Computed values

crystal, space group, system, theory, remark, result, measured
B1 SrO, -, "substitutional tantalum on the strontium site, on 1 of 16 sublattice sites", PBEsol+SOC, -, calculated largest eigenvalue gap in the neighborhood of the Fermi level 2.851 eV; calculated occupied-unoccupied gap 0.000 eV, undoped SrO (Fm-3m): band gap 5.7 eV
Al₃InAsSb₃, Amm2, "neutral antisite aluminum on the indium sublattice, 32-site supercell", r²SCAN+rVV10, -, calculated largest eigenvalue gap in the neighborhood of the Fermi level 0.744 eV; calculated occupied-unoccupied gap 0.744 eV, -
Bi₁₂Sn₃S₁₉Cl₂, Cm, two solute atoms near each other, LAK, -, calculated largest eigenvalue gap in the neighborhood of the Fermi level 1.056 eV; calculated occupied-unoccupied gap 0.000 eV, -
Al₃GaSb₄, Cc, "substitutional magnesium on the aluminum site (site 1 of 3), on 1 of 12 sublattice sites", HSE06 hybrid DFT, -, calculated largest eigenvalue gap in the neighborhood of the Fermi level 1.427 eV; calculated occupied-unoccupied gap 0.000 eV, -
ε-InSe, P-6m2, "substitutional molybdenum on the indium site (site 2 of 2), on 1 of 16 sublattice sites", HSE06 hybrid DFT, -, calculated largest eigenvalue gap in the neighborhood of the Fermi level 0.286 eV; net spin magnetization integrated over the cell 3 μB; highest spin magnetic moment among all atomic sites 2.388 μB, "undoped InSe (P-6m2): band gap 1.31 eV (4 K, near-band-edge photoluminescence peak)"
NbTeBr₃, P2/c, "neutral vacancy on the tellurium sublattice, 40-site supercell", r²SCAN+D3(BJ)-ATM, -, calculated largest eigenvalue gap in the neighborhood of the Fermi level 0.818 eV; calculated occupied-unoccupied gap 0.818 eV, -
Cd₂GeAs₄, Pnma, "substitutional aluminum on the cadmium site, on 1 of 8 sublattice sites", HSE06 hybrid DFT, -, calculated largest eigenvalue gap in the neighborhood of the Fermi level 0.699 eV; calculated occupied-unoccupied gap 0.000 eV, -
Ag₃NO₃Se, R3c, -, DD-r²SCANH, -, calculated largest eigenvalue gap in the neighborhood of the Fermi level 2.345 eV; calculated occupied-unoccupied gap 2.345 eV, -
VMgO₃, Cmcm, "substitutional gallium on the magnesium site, on 1 of 6 sublattice sites", HSE06 hybrid DFT, doubtful, calculated largest eigenvalue gap in the neighborhood of the Fermi level 1.681 eV, -
Sb2AsS2, C2/m, "Co substituting for As, 1 in 6", HSEsol, -, calculated largest eigenvalue gap in the neighborhood of the Fermi level 0.537 eV; calculated occupied-unoccupied gap 0.537 eV, -
BeP₂, P2₁/c, "neutral hydrogen interstitial, 24-site supercell", r²SCAN+D3(BJ)-ATM, -, calculated largest eigenvalue gap in the neighborhood of the Fermi level 1.161 eV; calculated occupied-unoccupied gap 0.000 eV, -
Na₂H₄AlO₄Cl, P4/nmm, -, DD-RSH-CAM, -, calculated largest eigenvalue gap in the neighborhood of the Fermi level 9.575 eV; calculated occupied-unoccupied gap 9.575 eV, -
TaLi₆KO₆, R-3m, -, HSE06 hybrid DFT, -, calculated largest eigenvalue gap in the neighborhood of the Fermi level 6.187 eV; calculated occupied-unoccupied gap 6.187 eV, -
Li7TaO6, R3, "Ge substituting for Ta, 1 in 4", DFT (PBEsol), -, calculated largest eigenvalue gap in the neighborhood of the Fermi level 4.321 eV; calculated occupied-unoccupied gap 0.000 eV, -
Bi2O2Te, I4/mmm, "Sn substituting for Bi, 1 in 10", HSE06 hybrid DFT, -, calculated largest eigenvalue gap in the neighborhood of the Fermi level 0.368 eV; calculated occupied-unoccupied gap 0.000 eV, -
hexagonal InGaO3, P63/mmc, "Be substituting for Ga, 1 in 6", HSE06 hybrid DFT, doubtful, calculated largest eigenvalue gap in the neighborhood of the Fermi level 2.147 eV; net spin magnetization integrated over the cell 1 μB, "undoped InGaO3 (β-Ga2O3 type, C2/m): band gap 3.3 eV (approximate)"